Compound	Symmetry	Case	Method	Remark	Result	lab value
cubic GaFeMn2 (110) surface	Fm-3m	6.1 Å thick film	HSE06 hybrid DFT	doubtful: the cells may be in different spin or electronic states, so their differences needn't come from the stated change	magnetic moment per atom 2.44 μ_B/atom	-
tetragonal FeHfScMg (110) surface	P4mm	6.5 Å thick film	WC	-	E_vac − EF 3.27 eV	-
NaCl-type LiI (110) surface	-	10.5 Å thick film	HSE06 hybrid DFT	-	computed smallest valence-to-conduction band gap at the same k-point 4.553 eV	bulk LiI (Fm-3m): band gap 6.0 eV
monoclinic VP4 (001) surface	C2/m	14.6 Å thick film	r2SCAN meta-GGA	-	computed energy gap 0.00 eV	-
monoclinic V3Ti5C2N2 (010) surface	Cm	6.8 Å thick film	r2SCAN meta-GGA	doubtful: differences from other cells or methods may come from unequal k-meshes, smearings or other settings	largest atomic spin magnetic moment 1.002 Bohr magnetons	-
tetragonal InPt2Pu2	P4/mbm	-	HSE06 hybrid DFT	not the ground state	density of states N(E) averaged over approximately EF ± 0.2 eV 0.518 states/eV per atom; spin polarization around the Fermi energy 15.66 %; largest atomic spin magnetic moment 4.739 Bohr magnetons	-
MnAl	P4/mmm	(101) surface, 12.8 Å film	rVV10	doubtful: it includes the strain energy of another functional's geometry	E_surf 1.96 J/m2	-
MnAuZn2	I-4m2	-	r2SCAN meta-GGA	-	ΔEf -0.20 eV per atom	-
rhombohedral LaGaO3	R-3c	Cd substituting for Ga, 1 in 6	GGA-PBEsol	-	net magnetic moment of the simulation cell (spin only) 1 Bohr magnetons; largest atomic spin magnetic moment 0.130 Bohr magnetons	-
Li2HgSnTe4	I-42m	Cd substituting for Hg, 1 in 4	MACE-MPA-0 (machine-learned potential)	-	ΔE_sub -0.65 eV	-
4H-NbSe2	-	tellurium on the selenium site (TeSe) (site 3 of 4), 1 of 24 replaced	r²SCAN+D3(BJ)	-	ΔE_sub 0.77 eV	-
cubic CaGeO3 perovskite	-	-	HSE06 hybrid DFT	-	V/N 10.4 Å³/atom	CaGeO3 (Pnma): volume 10.32 Å³/atom (diffraction)